Calculated properties

compound  space group  system  experimental value  method  remark  cell volume per atom [Å³ per atom]
B20 PtAl  P213  -  -  LAK  -  14.7
ordered W0.5Mo0.5O3  P4/mmm  under an applied pressure of 9 GPa  -  PBE  -  13.5
Al2SeS  P-6m2  -  -  revPBE+D3(BJ)  -  22.2
HCdOCl  P63mc  -  volume = 14.87 Å³/atom (diffraction)  SCAN  -  14.9
LiOH  R3m  -4.5% uniaxial deformation along [0001]  unstrained LiOH (P4/nmm): volume = 9.08 Å³/atom (diffraction)  PBE  -  7.7
BaSrTi2O6  Pmm2  at 6 GPa  -  rigid-ion Morse (force field)  -  12.0
Cd2HgTe3  I-4m2  -  -  PET-OMat-S (machine-learned potential)  -  36.6
BaMg2Bi2  P-3m1  +2.4% uniaxial deformation along [0001]  unstrained BaMg2Bi2 (P-3m1): volume = 33.63 Å³/atom (diffraction)  revPBE+D3(BJ)  -  34.4
ordered Cd0.5Zn0.5Te  R3m  -  -  PBEsol  -  31.5
WMoN2  P63/mmc  -  -  PBEsol  -  9.9
C36 TiCo2  P63/mmc  -1% uniaxial strain along [0001]  unstrained TiCo2 (Fd-3m): volume = 12.55 Å³/atom (diffraction)  SevenNet-l3i5 (machine-learned potential)  -  12.2
Sr2MnO4  I4/mmm  -  volume = 12.80 Å³/atom (diffraction)  PET-OMat-S (machine-learned potential)  not the ground state  13.4
Li4NiHg2Sn  R3m  -0.8% uniaxial deformation along [0001]  -  r2SCAN  -  16.3
Sr2OI2  Ibam  +0.5% (100) biaxial strain  unstrained Sr2OI2 (Ibam): volume = 31.09 Å³/atom (173 K, diffraction)  MACE-MPA-0 (machine-learned potential)  -  33.0
In2AlNSb2  Cm  -  -  SevenNet-0 (machine-learned potential)  doubtful: it relaxed to a cell whose proportions differ from the given one's by over 8%  26.3
ordered GaP0.5As0.5  R3m  -  -  PET-OMat-S+D3(BJ) (machine-learned potential)  -  21.5